We ran PBEsol on Mg2Cd3S5 in R-3m, rhombohedral (+2% biaxial strain parallel to (10-10), zero out-of-plane strain) (remark: doubtful) and found that its static dielectric constant κ is 29.8.
Experimentally, AgGaSe2 (I-42d) has a volume of 24.26 Å³/atom (diffraction). When AgGaSe2 in P-4m2, tetragonal is calculated with r2SCAN, the mean atomic volume is 24.8 Å³/atom.
We ran HSE06+D3 on C3BrN in P21/m (at 3 GPa) and found that its longest C–neighbour distance in the first coordination sphere is 1.352 Å and its relative volume variation is -20.56 %.
We ran r2SCAN on Ba2OsBiO6 in R-3, rhombohedral (remark: not the ground state; without LO-TO splitting) and found that its maximum zone-center phonon frequency (no LO-TO splitting) is 734 cm^-1.
We ran PET-OMat-S (machine-learned potential) on Lu2C in P-3m1, trigonal and found that its mean atomic volume is 21.0 Å³/atom.
When LaAlSe2 in Pm is calculated with DD-r2SCANH, the calculated bandgap energy is 0.75 eV.
We ran HSE06 on Hg5BeSe2Te4 in P3m1, trigonal (remark: doubtful: it includes the strain energy of another functional's geometry) and found that its formation energy is -0.28 eV per atom.
When ZnSc4As4S in R3m, rhombohedral is calculated with r2SCAN, the calculated minimum direct band gap is 1.573 eV.
We ran rev-vdW-DF2 on InSnSb in P3m1 (+0.75% uniaxial strain along [0001]) and found that its electronic density of states near the Fermi level (within about 0.2 eV) is 0.405 states/eV per atom, its mean carrier speed at the Fermi energy is 8.331 10⁵ m/s, its strain-induced change in total energy is 0.245 meV atom⁻¹ and its uniaxial tensile stress (negative in compression) is 0.202 GPa.
When V2GaC in R-3m, rhombohedral is calculated with HSE06, the mean atomic volume is 11.7 Å³/atom.
We ran PET-OMat-S (machine-learned potential) on Pt2Ni2AgIrAl6 in I4mm, tetragonal and found that its bulk modulus is 164 GPa.
We ran r2SCAN-L on Sc2SiSe in R-3m, rhombohedral and found that its formation energy is -1.26 eV per atom.
We ran r2SCAN+SOC on MoS3 in Imma, orthorhombic (+1% (001) biaxial strain) and found that its calculated bandgap energy is 0.00 eV.
When AuZnAl4 in I41/amd, tetragonal is calculated with PBEsol, the mean atomic volume is 17.5 Å³/atom.
We ran GFN1-xTB (tight binding) on B3N2P in I-4m2 (+4.5% uniaxial strain along [100]) and found that its calculated minimum direct band gap is 3.390 eV.
When InGaSe2 in R3m, rhombohedral is calculated with PET-OMAD-S (machine-learned potential), the G_Hill is 19.48 GPa, the Young's modulus (Voigt–Reuss–Hill average) is 51.19 GPa, the elastic stiffness c11 is 72.64 GPa, the elastic stiffness c12 is 36.31 GPa, the elastic stiffness c13 is 32.44 GPa and the elastic stiffness c33 is 66.16 GPa.